Computed values

r2SCAN predicts that LaMgIr2Ge2 in P-3m1 has a shear modulus of 22.3 GPa, a Young's modulus of 63.0 GPa, a Poisson ratio of 0.42, a density of 10.1 g/cm³, a hydrostatic bulk modulus of 120 GPa and a universal anisotropy index of 15. r2SCAN gives Mg3Sc12Zr in #123 a shear modulus of 31.2 GPa, a Young's modulus of 78.6 GPa, a Poisson ratio of 0.26, a density of 2.99 g/cm³, a hydrostatic bulk modulus of 54.2 GPa and a universal anisotropy index of 1.3. r2SCAN predicts that HfMo4Nb5 in #123 has a mean Bader basin volume (Hf) of 17.6 Å³, a mean Bader basin volume (Nb) of 16.3 Å³ and a mean Bader basin volume (Mo) of 18.5 Å³. r2SCAN+U predicts that O19Ta6U2 in #63 (remark: One structure of this formula that might lie lower, U2Ta6O19 (from the Materials Project, space group P6_3/mcm, with 54 atoms in its primitive cell), went uncalculated, so the energy above the hull may be too low) has an energy above hull of 0.0 meV/atom. r2SCAN predicts that NbO2 in #141 has an elastic constant (C11) of 638 GPa, an elastic constant (C12) of 102 GPa, an elastic constant (C13) of 48.9 GPa, an elastic constant (C33) of 281 GPa, an elastic constant (C44) of 48.1 GPa and an elastic constant (C66) of 73.7 GPa. r2SCAN+U predicts that CaAgCrF6 in P-31c has an energy above hull of 50 meV/atom and a density of 3.99 g/cm³. r2SCAN predicts that CrCuFeTe4 in #91 has a sizes of spin moments (with spin-orbit coupling, Fe) of 2.69 μB, a sizes of spin moments (with spin-orbit coupling, Cr) of 3.09 μB and a net spin moment (with spin-orbit coupling) of 4.10 μB per formula unit. HSE06 gives MnO6PtTe in #163 a computed least direct gap of 3.52 eV and a computed band gap with spin-orbit coupling of 3.46 eV. HSE06 predicts that BiGaRh2S6 in #11 has a computed band gap of 1.62 eV. r2SCAN+rVV10 predicts that BaCdCl6Mg in #163 has an electron mass (in the ab plane) of 0.54 m_e and an electron mass (along c) of 0.67 m_e. r2SCAN+rVV10 shifted to the HSE06 gap predicts that K6GaP5 in Pmmn has a refractive index at 589 nm (along a) of 2.23, a refractive index at 589 nm (along b) of 2.44 and a refractive index at 589 nm (along c) of 3.05. r2SCAN+rVV10 gives K2PbTe4Zr in #10 an electron density of states mass of 1.4 m_e, an effective density of conduction states at 300 K of 4.1e+19 per cm³, a distance to the next conduction band of 0.81 eV, a hole mass of 0.44 m_e, a hole density of states mass of 0.55 m_e and an effective density of valence states at 300 K of 1e+19 per cm³. r2SCAN gives the 119Sn Mössbauer resonance in K2P4SnZn3 in #8 an isomer shift against CaSnO3 or SnO2 (Sn) of 1.61 mm/s, a quadrupole splitting (Sn) of 0.49 mm/s, a field gradient Vzz (Sn) of -5.88 ×10²¹ V/m² and a field gradient's asymmetry (Sn) of 0.06. r2SCAN gives AlFe2Mn in #71 a width of hyperbolic range of 0.00 eV and a mean interband ε2 from 800 to 2500 nm of 45. r2SCAN gives ScNbAs2 in R3m (remark: metallic, and in good metals electrons carry most of the heat) a bulk over shear modulus of 1.63, a longitudinal sound speed of 5.97 km/s, a transverse sound speed of 3.47 km/s, a mean sound speed of 3.85 km/s, a Debye temperature of 429 K and a minimum lattice thermal conductivity of 1.0 W/(m K). r2SCAN+rVV10 gives La6PS5 in #12 a bulk modulus of 85 GPa. r2SCAN gives AsSc4Se2Si in #10 a nearest neighbours (Sc–Si) of 2.66 Å, a nearest neighbours (Sc–As) of 2.70 Å and a nearest neighbours (Sc–Se) of 2.78 Å. r2SCAN+U predicts that B4NiO10Y2 in #14 has a mean Bader charge (Y) of 2.29 e, a mean Bader charge (Ni) of 1.31 e, a mean Bader charge (B) of 2.43 e and a mean Bader charge (O) of -1.56 e. r2SCAN+U gives Ce2(SeO3)3 in Pnma a net magnetic moment of 0.14 μB per atom. r2SCAN gives Ca3Ga2Ir in #62 a mean Bader basin volume (Ca) of 16.2 Å³, a mean Bader basin volume (Ir) of 34.1 Å³ and a mean Bader basin volume (Ga) of 36.1 Å³. HSE06 predicts that RbKAgBr3 in P21/m has a computed band gap of 3.78 eV. r2SCAN predicts that CuMn3Sn2S8 in R3m has a formation energy of -0.69 eV per atom. HSE06 gives AlNaO4Pt in #74 a computed least direct gap of 3.69 eV, a computed band gap with spin-orbit coupling of 3.65 eV and a computed least direct gap with spin-orbit coupling of 3.65 eV. r2SCAN gives AuNb2Sn in #139 an electrons per atom (filled shells, Sn 5p) of 2.9 and a band centre from the Fermi level (filled shells, Sn 5p) of -3.99 eV. r2SCAN+rVV10 predicts that orthorhombic S2Si has a bulk modulus of 17 GPa. r2SCAN+U predicts that Br4Fr2NpO2 in #14 has a nearest neighbours (Np–O) of 1.76 Å, a nearest neighbours (Np–Br) of 2.82 Å and a nearest neighbours (Fr–O) of 3.36 Å. r2SCAN gives AuGa4Pd3Sr2 in #115 a unscreened plasma energy of free electrons of 4.83 eV, a least unscreened plasma energy over polarisations of 3.78 eV, a lowest plasmon of 11.79 eV, a plasmonic quality −ε1/ε2 at 633 nm of 1.2, a sunlight absorbed by an opaque piece of 27 % and a daylight through a 10 nm film of 37 %. r2SCAN+rVV10 predicts that AcSSeTl in #160 has a formation energy of -1.68 eV per atom. r2SCAN+rVV10 gives Se2Sn in #72 (remark: elastically unstable) an elastic constant (C11) of 14.2 GPa, an elastic constant (C12) of 10.1 GPa, an elastic constant (C13) of -0.2 GPa, an elastic constant (C22) of 14.2 GPa, an elastic constant (C23) of 5.3 GPa and an elastic constant (C33) of 90.4 GPa. r2SCAN predicts that BaNi2Cu in R-3m (remark: metallic, and in good metals electrons carry most of the heat) has a bulk over shear modulus of 2.59, a longitudinal sound speed of 4.08 km/s, a transverse sound speed of 2.06 km/s, a mean sound speed of 2.31 km/s, a Debye temperature of 254 K and a minimum lattice thermal conductivity of 0.62 W/(m K). r2SCAN predicts that Ga2InRh2 in #127 has a volume of 15.7 Å³ per atom. r2SCAN predicts that Mg5NiY in #63 has a field gradient Vzz (Y) of 5.87 ×10²¹ V/m², a field gradient's asymmetry (Y) of 0.10, a field gradient Vzz (Ni) of 1.89 ×10²¹ V/m², a field gradient's asymmetry (Ni) of 0.62, a quadrupole coupling size (Ni) of 7.41 MHz and a highest NQR line (Ni) of 3.94 MHz.